{"formula": "Ba1 Hg1 Pb1 Se3", "sg": "#174", "xc": "PBE+rVV10L", "volume [Å³ per atom]": 40.1}
{"formula": "Cu2 Mg1 Sn1 Te4", "sg": "#82", "xc": "DFT (PBE)", "volume [Å³ per atom]": 31.3}
{"formula": "MnP-type PdSi", "case": "+0.75% biaxial strain in the (001) plane", "experiment": "unstrained PdSi (Pnma): volume = 14.65 Å³/atom (diffraction)", "xc": "PET-OMAD-S (machine-learned potential)", "volume [Å³ per atom]": 14.6}
{"formula": "Mg2 O3 Zn1", "sg": "#164", "case": "+2.4% biaxial strain in the (0001) plane, other dimensions held", "xc": "PBE0@PBE", "calculated smallest direct gap [eV]": 5.270}
{"formula": "ordered HgGaSe₁.₅Te₀.₅", "sg": "#156", "case": "on the lattice of In2Ga2Se3Te", "xc": "PBE+D3(BJ)", "density of states within about 0.2 eV of the Fermi level [states/eV per atom]": 0.399}
{"formula": "Ni2FeMo", "sg": "P4/mmm", "xc": "PET-OMat-S (machine-learned potential)", "bulk modulus [GPa]": 204}
{"formula": "Ge2 Nb1 O6 Zr1", "sg": "#38", "xc": "DFT (PBE)", "density of states within about 0.2 eV of the Fermi level [states/eV per atom]": 0.340}
{"formula": "Cd1 Ge1 Sb2 Se5", "sg": "#156", "case": "-1% biaxial strain in the (0001) plane", "xc": "rev-vdW-DF2", "strain normal to the (0001) plane [%]": 1.056}